First-principles data

Within DFT (r2SCAN), an InAg$_{3}$(100) slab [C2/m, no. 12] (film 15.1 angstroms in thickness) is found to have a work function of 4.3 eV.
Within PBE+D3(BJ), a sheet of Ta$_{2}$SiS$_{2}$ [R$\bar{3}$m, no. 166] (2 ML) is found to have a work function of 5.0 eV.
an ordered In$_{0.5}$Ga$_{0.5}$P(11$\bar{2}$0) slab [P3m1, no. 156] (film 8.0 angstroms in thickness) was studied in LAK, where its electron affinity equals 3.6 eV.
P$_{\mathrm{S}}$ in a sheet of WSSe (on 1 of 12 sublattice sites) was studied in revTPSS (remark: doubtful), where its ionization energy equals 5.7 eV.
In the lab, undoped Sc2O3 (cubic, Ia-3) shows a band gap of 6.0 eV. Neutral O$_{\mathrm{i}}$ in monoclinic Sc$_{2}$O$_{3}$ (30-atom simulation cell) was studied in hybrid DFT (HSE06), where its calculated widest gap near the Fermi level equals 5.307 eV and its calculated gap between filled and empty levels equals 5.307 eV.
As measured, BaPtSb (P-6m2) has a = 4.535, c = 4.884 Å. BaPtSb [P-6m2] was studied in DFT (PBEsol), where its lattice constant a equals 4.538 Å, its lattice constant c equals 4.884 Å, its density equals 8.660 g/cm³, its mean distance to the nearest neighbour equals 2.940 Å and its shortest distance between two atoms equals 2.620 Å.
In the lab, TiN (Fm-3m) shows a work function of 4.5 eV (approximate value). a δ-TiN(001) slab (film 4.2 angstroms in thickness) was studied in DFT (PBEsol), where its work function equals 2.6 eV.
Within PBE+D3(BJ), Cl substituting for S in NbWS2Se2 [P-6m2] (1 in 8) is found to have a density of states within about 0.4 eV of the Fermi level of 0.470 states/eV per atom.
Al$_{4}$BSb$_{5}$ [Imm2, no. 44] was studied in PBE0@PBE, where its calculated band gap equals 1.7 eV.
Ga substituting for Sn (4-fold site) in Sn5C3 [P-43m] (1 in 20) was studied in DFT (PBE) (remark: doubtful), where its density of states within about 0.4 eV of the Fermi level equals 0.304 states/eV per atom.
In the lab, bulk SiO2 (P42/mnm) shows an optical gap of 8.75 eV (single crystal, 290 K, optical absorption threshold). an alpha-quartz SiO$_{2}$(0001) slab [P3$_{1}$21, no. 152] (film 10.9 angstroms in thickness) was studied in DFT (LDA), where its calculated smallest direct gap equals 3.719 eV.
Within DFT (r2SCAN), a PdMgO$_{2}$(10$\bar{1}$0) slab [R$\bar{3}$m, no. 166] (film 4.4 angstroms in thickness) is found to have a density of states within about 0.2 eV of the Fermi level of 0.652 states/eV per atom.